LDA run on TiSi2O6 [#21] (remark: doubtful) finished: effective mass of electrons = 3.11 m_0
PBE0@PBE run on Ge3SSeTe [#8], applied [010]–[001] shear of +6.75% finished: computed energy gap = 0.98 eV
PET-OMat-S (machine-learned potential) run on 4H-silicon carbide, biaxially strained by -1.2% in the (0001) plane finished: V/N = 10.3 Å3/atom; vs experiment: unstrained SiC (R3m): volume = 10.33 Å³/atom (diffraction)
GW (G0W0 from PBE) run on WSSe [P-6m2] (remark: doubtful) finished: computed lowest direct bandgap = 1.451 eV; vs experiment: WSSe (alloy, P63/mmc): optical gap = 1.77 eV (1 layer, micro-photoluminescence peak)
PET-MAD-S 1.6 (machine-learned potential) run on hcp Ir [P63/mmc], -1% biaxial strain in the (0001) plane finished: strain energy E_s = 5.077 meV/atom, mean biaxial stress (tension positive) = -5.871 GPa
PBE run on Li2MnNbO4 [#74], biaxially strained by -0.75% in the (010) plane finished: maximum distance from O to its first-shell neighbors = 2.257 Å, lattice strain perpendicular to the (010) planes = 0.534 %
SevenNet-0 (machine-learned potential) run on MgLi2 [#227], +2% equibiaxial strain in (001), other strain components zero (remark: without LO-TO splitting) finished: highest phonon wavenumber at q = 0 (without LO–TO splitting) = 431 cm⁻¹
PW91 run on YNi2B2C [I4/mmm] finished: near-Fermi-level density of states (DOS, window half-width ≈ 0.2 eV) = 0.486 states/eV per atom
PBEsol run on ordered InSe0.75S0.25 [#221], -1.5% uniaxial strain parallel to [111] finished: near-Fermi-level density of states (DOS, window half-width ≈ 0.2 eV) = 0.502 states/eV per atom, strain energy E_s = 0.342 meV/atom, uniaxial stress (+ tensile, − compressive) = -0.411 GPa
PBE run on GeSSe, isolated sheet, biaxial strain ε_∥ = -3% (remark: doubtful: the k-mesh, or the interpolation on it, may be too coarse) finished: mean nearest-neighbor separation = 2.464 Å, vertical height h between the lowest and highest atoms = 3.001 Å, maximum distance from Ge to its first-shell neighbors = 2.552 Å
PBEsol run on ZrNbN2 [#187], biaxially strained by -1% in the (0001) plane finished: softest optical mode frequency at q = 0 (negative if unstable) = 168.8 cm⁻¹
PBEsol run on Ag2PdSnO4 [#119] finished: near-Fermi-level density of states (DOS, window half-width ≈ 0.2 eV) = 0.315 states/eV per atom
r2SCAN run on BaCoF4 [#36], biaxially strained by +1% in the (001) plane finished: maximum atom-resolved spin moment = 2.768 μ_B, strain energy E_s = 0.602 meV/atom, mean biaxial stress (tension positive) = 0.892 GPa; vs experiment: unstrained BaCoF4 (Cmc21): ordered moment = 3.4 μB (for Co, 4.7 K)
r2SCAN run on Ta2Al3C4 [P63/mmc], +2% uniaxial strain along [1-100] finished: cell parameter a = 3.327 Å, c-axis lattice parameter = 21.39 Å, density ρ = 8.052 g cm⁻³, mean nearest-neighbor separation = 2.056 Å, minimum distance from Ta to its nearest neighbors = 2.208 Å, maximum distance from Ta to its first-shell neighbors = 2.492 Å
rSCAN run on HfPtS4, sheet, +1% biaxial strain in its plane finished: electron affinity = 5.41 eV
r2SCAN run on SrCl2 [Pnnm], on the lattice of CaCl2 finished: computed energy gap = 6.18 eV; vs experiment: unstrained SrCl2 (Fm-3m): band gap = 7.5 eV
PBEsol run on SnBe4SSe4 [#44] finished: enthalpy of formation = -0.63 eV atom⁻¹
r2SCAN run on Ca2TiTaO6 [#87] finished: near-Fermi-level density of states (DOS, window half-width ≈ 0.2 eV) = 0.246 states/eV per atom
r2SCAN+rVV10 run on Hf2ZrSe3Te3 [P3m1], -1% biaxial strain in the (0001) plane finished: near-Fermi-level density of states (DOS, window half-width ≈ 0.2 eV) = 0.199 states/eV per atom
PBEsol run on Ba2TiVS6 [#164], biaxially strained by +2.25% in the (0001) plane (remark: doubtful) finished: near-Fermi-level density of states (DOS, window half-width ≈ 0.2 eV) = 0.349 states/eV per atom, strain energy E_s = 6.977 meV/atom
PBEsol run on Cs2Tl2I3Cl3 [#160], biaxially strained by -1% in the (0001) plane finished: harmonic average of the effective mass of holes over crystal directions = 0.648 m_0, strain energy E_s = 0.666 meV/atom, mean biaxial stress (tension positive) = -0.226 GPa
r2SCAN run on Rb2Li3MnO4 [#72] finished: magnetic moment per atom = 0.40 μB per atom
PBE run on CrC [Fm-3m] finished: density ρ = 6.141 g cm⁻³, mean nearest-neighbor separation = 2.053 Å, cell parameter a = 4.106 Å, average of the 6 shortest interatomic distances from the Cr site = 2.053 Å; vs experiment: a = 4.03 Å (NaCl type)
PBE run on ordered In0.25Al0.75N [#6], biaxially strained by +1.5% in the (001) plane finished: maximum distance from Al to its first-shell neighbors = 1.983 Å, lattice strain perpendicular to the (001) planes = -0.968 %